quartz (silica) (space group P3_121)
functional: PBE
E − E(P6222): -8.62 meV per atom

SnGeSSe (space group Pmc2_1), (001) in-plane biaxial strain of +2%
functional: GW (G0W0 from PBE)
calculated VBM–CBM gap: 0.99 eV

In2Ga2Se3Te (space group P3m1)
functional: HSE06@PBE
calculated lowest direct bandgap: 0.730 eV

rock-salt magnesium oxide, (001) in-plane biaxial strain of +0.8%
functional: GLLB-SC
calculated lowest direct bandgap: 8.134 eV
measured: unstrained MgO (Fm-3m): band gap = 7.8 eV (direct)

hcp zinc, [0001] axis strained by +2%, remaining dimensions unchanged
functional: TPSS
density of states within about 0.2 eV of the Fermi energy: 0.196 states/eV per atom

RbC8 (space group Fddd), -1.5% uniaxial strain along [010]
functional: PBE
energy relative to the unstrained structure: 5.391 meV per atom
σ (uniaxial, tension positive): -8.555 GPa

ordered Sc0.5Ga0.5N (space group R-3m)
functional: GW (G0W0 from PBE)
calculated VBM–CBM gap: 2.67 eV

TaW2Ti (space group Pmmm)
functional: PBEsol
E_f: -0.02 eV/atom

ordered Mg0.5Zn0.5O (space group R-3m), (0001) in-plane biaxial strain of +1.6%
functional: rigid-ion Morse (force field)
remark: without LO-TO splitting
highest Γ-point phonon frequency: 690 1/cm

chalcopyrite MgSnAs2 (space group I-42d)
functional: r²SCAN+D3(BJ)
orientationally averaged effective hole mass (harmonic average): 0.195 m_e
Voigt–Reuss–Hill shear modulus: 25.13 GPa
aggregate Young's modulus Y (VRH): 65.62 GPa
elastic stiffness constant C11: 77.58 GPa
elastic stiffness constant C12: 45.01 GPa

HfNbCl6 (space group Fm-3m)
functional: PBEsol
E_f: -1.36 eV/atom

Al5PAs2Sb2 (space group Cm), -1.2% uniaxial strain along [001]
functional: PBE
conduction-band effective mass: 0.37 m_e

ordered Mg0.75Zn0.25O (space group Cmmm)
functional: PBE
remark: doubtful: it includes the strain energy of another functional's geometry
E_f: -2.33 eV/atom

TaSiC2 (space group R3m), uniaxial strain ∥ [1-100]: -2.4%
functional: PET-OMAD-S (machine-learned potential)
V/N: 12.0 Å³ per atom

CuSnO2, two-dimensional (2D) nanosheet
functional: PBE+D3(BJ)+U
remark: doubtful
E_vac − EF: 5.32 eV

BiSn (space group Fm-3m), uniaxial strain ∥ [110]: +2%
functional: RPBE
V/N: 33.3 Å³ per atom

Pb2ZrHfO6 (space group P4mm)
functional: r²SCAN
conduction-band effective mass: 0.33 m_e

indium oxide (space group C2/m)
functional: r²SCAN+D4
V/N: 12.2 Å³ per atom
measured: In2O3 (R-3c): volume = 12.61 Å³/atom (diffraction)

HgZn2PAs (space group P4mm)
functional: LDA
V/N: 20.1 Å³ per atom

NiAs-type scandium monotelluride (space group P6_3/mmc)
functional: PW91
V/N: 25.6 Å³ per atom

AgAuCuBi (space group P3m1), fixed AgAuCuSn cell
functional: AM05
remark: doubtful
average Fermi velocity: 10.04 10⁵ m/s

AlBSb2 (space group Pmma), pressurized to 3 GPa
functional: rev-vdW-DF2
V/N: 21.0 Å³ per atom

MAX-phase Ti2CGe, uniaxial strain ∥ [0001]: +1%
functional: PBEsol
remark: doubtful
density of states within about 0.2 eV of the Fermi energy: 0.391 states/eV per atom

Ag2PbSiO4 (space group P-3m1), at 4 GPa
functional: LDA
density of states within about 0.2 eV of the Fermi energy: 0.230 states/eV per atom

ZrW3TiC5 (space group R3m)
functional: optB88-vdW
density of states within about 0.2 eV of the Fermi energy: 0.441 states/eV per atom

Pb3SeTe2 (space group C2/m), ordered, space group C2/m
functional: PBE
remark: doubtful: it includes the strain energy of another functional's geometry
E_f: -0.44 eV/atom

ordered MoS0.5Te1.5 (space group P3m1), (0001) in-plane biaxial strain of +1%
functional: rev-vdW-DF2
length of lattice vector a: 3.472 angstrom
lattice parameter c: 13.54 angstrom
ρ: 7.125 g/cm³
average nearest-neighbor distance: 2.639 angstrom
shortest center-to-vertex distance in the Mo coordination polyhedron: 2.467 angstrom
maximum first-shell bond length around molybdenum: 2.739 angstrom

ordered Hf0.25Zr0.75O2 (space group Amm2), -3% (001) biaxial strain, out-of-plane dimension fixed
functional: PW91
calculated VBM–CBM gap: 4.20 eV

Li2Sb2O3Te3 (space group R3)
functional: PBE
density of states within about 0.2 eV of the Fermi energy: 0.100 states/eV per atom

WMoS2Te2 (space group P-6m2)
functional: LDA
V/N: 20.4 Å³ per atom

SbNiO3 (space group P4mm), fixed SbMnO3 cell
functional: LDA
density of states within about 0.4 eV of the Fermi energy: 0.523 states/eV per atom
maximum local spin moment: 0.760 Bohr magnetons

ScBi2FeO6 (space group C2/m)
functional: r²SCAN
remark: doubtful: it includes the strain energy of another functional's geometry
E_f: -1.84 eV/atom